Calculated properties

With DFT-PBEsol, we obtain for a (101) slab of zinc orthosilicate in No. 121 (4.0 Å film) an ionization energy of 7.03 eV.

Calculations on the point defect V_{S}^{0} in Li4SSe in No. 123 (48-atom cell, from the pure elements) with N12 yield an E_f of 4.36 eV.

Calculations on the point defect C_{i}^{0} in TiVCSi in No. 25 (32-atom cell) with DFT (LDA) (remark: doubtful: the average over energy may be far from the value at the Fermi level itself, and can even change the other way) yield a density of states within about 0.4 eV of the Fermi energy of 0.603 states/eV per atom.

With DFT-HSE06, we obtain for the point defect Mn_{Ta} (site 3 of 4) in Ta4V2C3 in No. 156 (1 in 16) (remark: doubtful) a substitutional energy of 2.13 eV.

With SCAN+rVV10, we obtain for the (10-10) surface of Mg3Ir2RhIn3 in P-62m (19.9 Å film) a density of states within about 0.2 eV of the Fermi energy of 0.401 states/eV per atom.

With MS-B86bl, we obtain for the point defect P_{Se} (site 1 of 3) in CdHgSeTe in No. 156 (1 in 9) (remark: doubtful: it includes the strain energy of another functional's geometry) a substitutional energy of 1.40 eV.

Calculations on a (010) slab of copper germanium telluride in No. 44 (18.8 Å film) with DFT-r2SCAN yield an average nearest-neighbour interatomic distance of 2.540 Å, a geometric slab thickness excluding atomic radii of 17.17 Å and a shortest interatomic distance of 2.490 Å.

Calculations on a (100) slab of NaBeP in No. 129 (7.5 Å film) with N12-SX (remark: doubtful: it includes the strain energy of another functional's geometry) yield a surface formation energy of 0.69 J/m².

Calculations on SrMg2PtGe in No. 107 with HISS yield a density of states within about 0.4 eV of the Fermi energy of 0.309 states/eV per atom.

With DFT-r2SCAN, we obtain for the point defect N_{i}^{0} in LaScC in No. 59 (36-atom cell, from the pure elements) an E_f of -2.83 eV.

With rev-vdW-DF2, we obtain for a (010) slab of Hf3TaNb2C6 in No. 12 (4.8 Å film) a density of states within about 0.2 eV of the Fermi energy of 0.544 states/eV per atom.

In experiments on TlBr (Pm-3m), the volume is 31.52 Å³/atom (diffraction). Calculations on TlBr in Cmcm with rev-vdW-DF2 yield an atomic volume of 33.6 A^3/atom.

Calculations on the point defect Sr_{La} in Ca2Mg3La in No. 123 (1 in 4) with vdW-DF-cx yield a density of states within about 0.4 eV of the Fermi energy of 0.913 states/eV per atom.

Calculations on Ra2LuSbO6 in No. 225 with DFT-PBEsol yield an E_form of -2.69 eV atom⁻¹.

Calculations on YCu3Al2 in No. 191 with DFT-r2SCAN yield a density of states within about 0.4 eV of the Fermi energy of 0.405 states/eV per atom.

With DFT-HSE06, we obtain for a (100) slab of In4AlPSb4 in No. 44 (6.7 Å film) a computed electronic band gap of 0.82 eV.